DFT results

At the PBE+D3(BJ) level, RbCuO [I4/mmm] shows a cell volume per atom of 21.7 Å^3/atom. Experimentally, it has a volume of 22.04 Å³/atom (diffraction).

At the GGA-PBEsol level, Pd3Ag [I4/mmm] shows a cell volume per atom of 15.0 Å^3/atom.

At the GGA-PBE level, orthorhombic ZnSnN2 [Pna2_1] shows a cell volume per atom of 13.9 Å^3/atom.

At the PET-MAD-S 1.6 (machine-learned potential) level, Al2NP [P-4m2] shows a cell volume per atom of 14.7 Å^3/atom.

According to GGA-PBEsol, ZrMoCoSi2 [I-4m2] (+1% biaxial strain in the (001) plane) has a cell volume per atom of 15.0 Å^3/atom.

According to GGA-PBE, Al13Os4 [C2/m] (+0.75% uniaxial strain along [100]) has a cell volume per atom of 15.6 Å^3/atom.

According to optB88-vdW, Pb2ZrHfO6 [Pmm2] has a cell volume per atom of 14.6 Å^3/atom.

At the GGA-PBE level, Mg2Cd4S5Se [P3m1] shows a cell volume per atom of 25.7 Å^3/atom.